compound & symmetry & case & theory & remark & theoretical energy gap [eV] & measured \\
\hline
LaBi2Sc3O9 & Cm & - & DFT-LDA & - & 2.14 & - \\
Y2Ni6B & Fm-3m, No. 225 & (111) facet, slab thickness = 17.8 Å & HSE06 hybrid DFT & - & 0.00 & - \\
LaY5As5P & Cm & - & BEEF-vdW & - & 0.00 & - \\
Zr4CuGa & I422, No. 97 & - & WC & - & 0.00 & - \\
RbAgF2 & R-3m & (10-10) surface, 4.7 Å film & HSE06 hybrid DFT & - & 3.51 & - \\
V8Mo & I4/mmm, No. 139 & (100) facet, slab thickness = 4.5 Å & r2SCAN+SOC & - & 0.00 & - \\
Nb3WCo2 & P4/mmm, No. 123 & - & HSE06 hybrid DFT & - & 0.00 & - \\
La2FeCoCGe2 & Cm, No. 8 & (010) facet, slab thickness = 8.0 Å & HSE06 hybrid DFT & - & 0.00 & - \\
Sc6SiSe5 & C2/m, No. 12 & (010) facet, slab thickness = 5.7 Å & HSE06 hybrid DFT & - & 0.00 & - \\
BaHfAs2O8 & C2/m & - & CAM-B3LYP & - & 9.20 & - \\
BaLa3 & P4/mmm, No. 123 & - & GGA-PBEsol & - & 0.00 & - \\
Fe4Co & P-3m1, No. 164 & - & GGA-PBEsol & - & 0.00 & - \\
IrPt & - & (001) film, about 8 Å thick & HISS & - & 0.00 & - \\
SrPtZn & P4/nmm, No. 129 & - & HSE06 hybrid DFT & - & 0.00 & - \\
AgAuAl2O4 & P-6m2, No. 187 & (11-20) facet, slab thickness = 4.3 Å & HSE06 hybrid DFT & - & 1.82 & - \\
Sc6Al2O & Fm-3m, No. 225 & (111) facet, slab thickness = 10.1 Å & r2SCAN meta-GGA & - & 0.00 & - \\
Cs2ReFBr5 & I4mm, No. 107 & - & optPBE-vdW & not the ground state & 0.77 & - \\
Tc2P3 & C2/m, No. 12 & (100) facet, slab thickness = 20.4 Å & r2SCAN meta-GGA & - & 0.00 & - \\
Co5Pd & P-3m1, No. 164 & (10-10) facet, slab thickness = 13.1 Å & HSE06 hybrid DFT & - & 0.00 & - \\
PdAu8 & I4/mmm, No. 139 & (110) facet, slab thickness = 6.1 Å & HSE06 hybrid DFT & - & 0.00 & - \\
TaCrB4 & P6/mmm, No. 191 & (11-20) facet, slab thickness = 4.6 Å & r2SCAN meta-GGA & - & 0.00 & - \\
ZrGa2Al3 & C2/c, No. 15 & (001) facet, slab thickness = 11.7 Å & HSE12s & - & 0.00 & - \\
In2AlNP2 & Imm2 & - & HSEsol & - & 0.66 & - \\
Mg2Cd3S5 & Imm2 & (100) surface, 8.1 Å film & r2SCAN meta-GGA & - & 2.76 & - \\
MnFe3PtNi3 & P4mm, No. 99 & - & HSE06 hybrid DFT & - & 0.00 & - \\
ZrNb2Mo & P4/mmm, No. 123 & (110) facet, slab thickness = 6.8 Å & HSE06 hybrid DFT & - & 0.00 & - \\
SiGe & Pnnm, No. 58 & - & WC & - & 0.48 & Si0.5Ge0.5 (alloy, amorphous): optical gap = 1.43 eV (film, hydrogenated a-Si,Ge:H, about 50 at.% Ge, magnetron sputtered, Tauc plot) \\
NbRh5 & Cmmm, No. 65 & (100) facet, slab thickness = 3.8 Å & HSE06 hybrid DFT & - & 0.00 & - \\
CsCO3 & R-3c, No. 167 & (11-20) facet, slab thickness = 11.9 Å & r2SCAN meta-GGA & - & 0.00 & - \\
CdHgZn3S5 & Pm, No. 6 & - & GGA-PBEsol & - & 0.90 & - \\
Ta3NbCr8 & P-4m2 & - & BEEF-vdW & - & 0.00 & - \\
alpha-lithium magnesium nitride & F-43m, No. 216 & (110) facet, slab thickness = 3.5 Å & TASK & - & 2.29 & bulk LiMgN (alloy, Fm-3m): band gap = 3.2 eV (photoacoustic spectroscopy) \\